DFT results

In the lab, unstrained MgO (Fm-3m) shows a volume of 9.31 Å³/atom (296 K, diffraction). According to LDA, wurtzite MgO (-0.8% uniaxial strain along [11-20]) has an atomic volume of 11.7 Å³ per atom. Measurements on CdSiO3 (P21/c) find a volume of 12.62 Å³/atom (293 K, diffraction). At the GGA-PBE level, CdSiO$_{3}$ in Cm shows an atomic volume of 12.6 Å³ per atom. At the PBEsol+D3(BJ) level, Sn$_{2}$CSe$_{6}$ in C222 shows an atomic volume of 31.5 Å³ per atom. According to rev-vdW-DF2, ordered Sn$_{0.4}$Ge$_{0.6}$Se in C2/m (+1% biaxial strain in the (001) plane) has an atomic volume of 25.7 Å³ per atom. At the MACE-MPA-0 (machine-learned potential) level, RuNiCuAl$_{2}$ in I4mm shows an atomic volume of 13.0 Å³ per atom. According to LDA, ordered Mo$_{0.75}$W$_{0.25}$S$_{2}$ in Imm2 (+1.5% biaxial strain in the (010) plane) has an atomic volume of 17.3 Å³ per atom. According to GGA-PBEsol, AlIn$_{3}$AsSb$_{3}$ in R3m has an atomic volume of 31.5 Å³ per atom. At the MACE-MPA-0 (machine-learned potential) level, Fe3PdN in Pm-3m (-1.2% biaxial strain in the (001) plane) shows an atomic volume of 11.1 Å³ per atom. At the GGA-PBEsol level, TiV3O8 in P2/m (-2.25% biaxial strain in the (001) plane) shows an atomic volume of 9.7 Å³ per atom. At the MACE-MPA-0 (machine-learned potential) level, GaScAl$_{2}$O$_{6}$ in I$\bar{4}$2m shows an atomic volume of 9.6 Å³ per atom. Experiment gives Mg2GeO4 (Fd-3m) a volume of 10.01 Å³/atom (diffraction). At the WC level, Mg2GeO4 in Fd-3m shows an atomic volume of 10.1 Å³ per atom. According to PET-OMAD-S (machine-learned potential), PbHgSeTe in Pmm2 has an atomic volume of 36.6 Å³ per atom. According to GGA-PBE, Ta2Nb4CN2 in C2 has an atomic volume of 13.7 Å³ per atom. At the rev-vdW-DF2 level, B6N5P in R32 shows an atomic volume of 10.3 Å³ per atom. At the LDA level, Zn$_{3}$SSe$_{2}$ in Imm2 shows an atomic volume of 20.7 Å³ per atom. At the SevenNet-l3i5 (machine-learned potential) level, Ba$_{2}$ZrTiO$_{6}$ in Fm$\bar{3}$m (at 20 GPa) shows an atomic volume of 12.8 Å³ per atom. When unstrained Sr2CuO3 (Immm) is measured, the volume is 14.54 Å³/atom (diffraction). According to GGA-PBEsol, Sr$_{2}$CuO$_{3}$ in Immm (+1.5% biaxial strain in the (001) plane) has an atomic volume of 14.6 Å³ per atom. In experiments on Ag2O (Pn-3m), the volume is 17.98 Å³/atom (diffraction). At the GGA-PBE level, cubic Ag2O in Pn-3m shows an atomic volume of 18.5 Å³ per atom. According to SevenNet-0 (machine-learned potential), ordered Ga$_{0.125}$Al$_{0.875}$N in Pmm2 has an atomic volume of 10.8 Å³ per atom. When unstrained NbAs (I41md) is measured, the volume is 17.39 Å³/atom (diffraction). According to GGA-PBEsol, NbAs in I4$_{1}$md (-1% biaxial strain in the (110) plane) has an atomic volume of 16.9 Å³ per atom. According to PET-OMat-S+D3(BJ) (machine-learned potential), WMoS$_{2}$Se$_{2}$ in P$\bar{6}$m2 (+1% biaxial strain in the (0001) plane) has an atomic volume of 18.9 Å³ per atom. According to GFN1-xTB (tight binding), ordered In$_{0.5}$Ga$_{0.5}$P in P3m1 (P3m1 order with 25% unlike pairs) has an atomic volume of 24.1 Å³ per atom. According to SevenNet-0 (machine-learned potential), MnGe3SSe3 in R3m (remark: doubtful: it relaxed to a cell whose proportions differ from the given one's by over 8%) has an atomic volume of 22.6 Å³ per atom. According to GGA-PBEsol, ScBa$_{2}$TaO$_{6}$ in P4/mmm (P4/mmm order with 67% unlike pairs) has an atomic volume of 13.8 Å³ per atom.